Calculations on the (11-20) surface of ScAlN2 (P-6m2) (3.5 Å film) with HSE06 hybrid DFT yield an E_vac − E_CBM of 2.10 eV.

With DFT-LDA, we obtain for a sheet of monoclinic InSe (C2/m) (3 layers) an E_vac − E_CBM of 4.27 eV. In experiments on InSe (layered, R3m), the electron affinity is 4.45 eV (few layers).

With PBE+D3(BJ), we obtain for a nanosheet of alpha-SnO (P4/nmm, No. 129) (2L) an E_vac − E_CBM of 3.48 eV. As measured, SnO (P4/nmm) has an electron affinity of 3.8 eV (printed film about 4 nm thick, UPS).

Calculations on the HfMoO5 (100) surface (Pmn2_1, No. 31) (film 9.6 angstroms in thickness) with DFT (PBE) yield an E_vac − E_CBM of 5.45 eV.